SrIrNiZn, (11-20) film, thickness ~8 Å, Co replacing the outermost Ir atoms by r²SCAN → total magnetic moment per atom 0.38 μ_B/atom
monoclinic Mn6In3GaAl2 in #8 by GGA-PBEsol → total magnetic moment per atom 1.27 μ_B/atom
cubic Hf2MnRh(110) in #225, 4.5 Å thin film by PBEsol+SOC → total magnetic moment per atom 0.39 μ_B/atom
Sr2GdO4 in Pbam, (100) surface, 6.1 Å film by HISS → total magnetic moment per atom 0.86 μ_B/atom
GdRu2B2 in Fddd, (010) surface, 6.7 Å film by HSE (remark: doubtful: the run may have ended in a false, metastable or unconverged electronic or spin state) → total magnetic moment per atom 1.40 μ_B/atom
tetragonal Hf3Mn2Pd(110) in #123, 9.0 Å thin film by HSEsol (remark: doubtful: the cells may differ in a second way, such as a distortion that only some of them made, so their differences needn't come from the stated change) → total magnetic moment per atom 0.94 μ_B/atom
rhombohedral K2MnGeF6(10-10) in #148, 7.0 Å thin film by PBEsol+U → total magnetic moment per atom 0.50 μ_B/atom
trigonal CoNiCu4(11-20) in #156, 3.7 Å thin film by r²SCAN → total magnetic moment per atom 0.45 μ_B/atom
tetragonal TiNb2Mn3 in #123 by GAM (remark: doubtful) → total magnetic moment per atom 0.12 μ_B/atom
orthorhombic UCoGe in #62 by r²SCAN (remark: doubtful) → total magnetic moment per atom 0.47 μ_B/atom; vs observed: saturation moment per atom 0.01667 μB (orthorhombic TiNiSi-type, single crystal)
orthorhombic CrCoB(110) in #69, 3.5 Å thin film by r²SCAN (remark: doubtful) → total magnetic moment per atom 0.66 μ_B/atom
cubic VCrIrSi(110) in #216, 4.1 Å thin film by r²SCAN+SOC (remark: doubtful) → total magnetic moment per atom 0.47 μ_B/atom
orthorhombic GdVO3(100) in #62, 5.6 Å thin film by GGA-PBEsol (remark: not the ground state) → total magnetic moment per atom 1.79 μ_B/atom
FeGa2Al6, (10-10) film, slab thickness of about 12 Å, indexed in the ordered cell, Al atoms nearest the surface replaced with In by GGA-PBEsol → total magnetic moment per atom 0.04 μ_B/atom
cubic Y2FeGa6 in #225 by HSE → total magnetic moment per atom 0.28 μ_B/atom
orthorhombic Ag2FeSnSe4 in #31 by GGA-PBEsol (remark: not the ground state) → total magnetic moment per atom 0.49 μ_B/atom
CdI2-type VBr2 in P-3m1 by HSE06+D3 (remark: not the ground state) → total magnetic moment per atom 1.00 μ_B/atom
EuAg2Si2 in Fmmm by TASK → total magnetic moment per atom 1.36 μ_B/atom
WCr, (001) film, thickness ~12 Å, V replacing the outermost W atoms by GGA-PBEsol (remark: doubtful) → total magnetic moment per atom 0.34 μ_B/atom
triclinic Co2Pt3NiCu2 in #2 by HSE → total magnetic moment per atom 0.70 μ_B/atom
hexagonal UAuSn(11-20) in #194, 5.0 Å thin film by LDA → total magnetic moment per atom 0.98 μ_B/atom
tetragonal Fe5Pt3PdNi in #99 by HSE → total magnetic moment per atom 1.82 μ_B/atom
TiInAl2N4 in Pm by r²SCAN → total magnetic moment per atom 0.11 μ_B/atom
K3NiO2 in P42/mnm, (100) surface, 9.0 Å film by r²SCAN+rVV10 → total magnetic moment per atom 0.17 μ_B/atom
monoclinic Mn3Zn2Ga2(100) in #12, 4.5 Å thin film by GGA-PBEsol → total magnetic moment per atom 1.14 μ_B/atom
Ir2Co3 in I4/mmm, (110) surface, 7.5 Å film by GGA-PBEsol → total magnetic moment per atom 1.00 μ_B/atom
hexagonal Nb3V3GeSi2 in #189 by r²SCAN → total magnetic moment per atom 0.42 μ_B/atom
CrRh in P4/mmm, (110) surface, 9.2 Å film by LDA (remark: doubtful) → total magnetic moment per atom 0.60 μ_B/atom
cubic MnIr3 in #221 by vdW-DF-cx → total magnetic moment per atom 0.52 μ_B/atom
tetragonal Cr2CoB2 in #127 by BEEF-vdW → total magnetic moment per atom 0.15 μ_B/atom
tetragonal Co2Pt(110) in #139, 7.4 Å thin film by HISS → total magnetic moment per atom 1.57 μ_B/atom
tetragonal MoSn2O6 in #136 by r²SCAN → total magnetic moment per atom 0.22 μ_B/atom